[r2SCAN+rVV10] Mg4 Se1 Te3 [Pmn21]: calculated density = 3.69 g/cm3, energy above the lowest-energy combination of other phases = 11 meV/atom, atomization energy per atom = 3.31 eV/atom
[r2SCAN+U+rVV10] O'3-NaNiO2: cell volume per atom = 9.7 A^3/atom [measured: volume 9.98 Å³/atom (diffraction)]
[r2SCAN, with faces that a learned potential relaxed and DFT didn't] Sc2MgHf [P-6m2]: formation energy of a 5 nm nanoparticle from MLIP-relaxed slabs (no DFT relaxation) = 0.281 eV/atom
[G0W0 with spin-orbit coupling] Bi4V2O11 [P21/c]: calculated energy gap = 3.90 eV
[r²SCAN] CoSi26C27 [F-43m]: calculated density = 3.31 g/cm3, energy above the lowest-energy combination of other phases = 68 meV/atom, atomization energy per atom = 6.37 eV/atom, N(EF) = 0.04 per eV per atom
[r²SCAN] Ce3Th4O14 [C2/m]: cell volume per atom = 14.1 A^3/atom
[r2SCAN+rVV10] Nb2 Se1 Te2 [P21/m], (10-1) surface plane: specific surface energy = 0.17 J/m^2
[an optimally tuned hybrid with spin-orbit coupling] Mg3ZnO4 [Pm-3m]: calculated energy gap = 5.73 eV
[r²SCAN] Cu6 Na1 O8 [Fm-3m]: calculated density = 4.81 g/cm3, energy above the lowest-energy combination of other phases = 72 meV/atom, atomization energy per atom = 3.90 eV/atom, N(EF) = 0.21 per eV per atom
[r2SCAN+rVV10] PtC4O2N2H10Cl2 [P-1]: B0 = 15 GPa
[r²SCAN] Ba3 Nd4 O9 [Cc], (22-1) surface plane: specific surface energy = 0.82 J/m^2
[r²SCAN] Ta1 Te4 [P4/ncc]: ΔEf = -0.29 eV/atom
[r²SCAN] Ce1 Pd2 Si2 [I4/mmm]: cell volume per atom = 17.8 A^3/atom
[r2SCAN+rVV10] Ca1 Ge1 I4 [C2/m]: calculated energy gap = 2.59 eV
[r²SCAN] Nb3 Sn1 [P42/n], (110) surface plane: specific surface energy = 1.18 J/m^2
[RPBE] Heusler Co2MnGe, (110) surface plane: work function Φ = 4.42 eV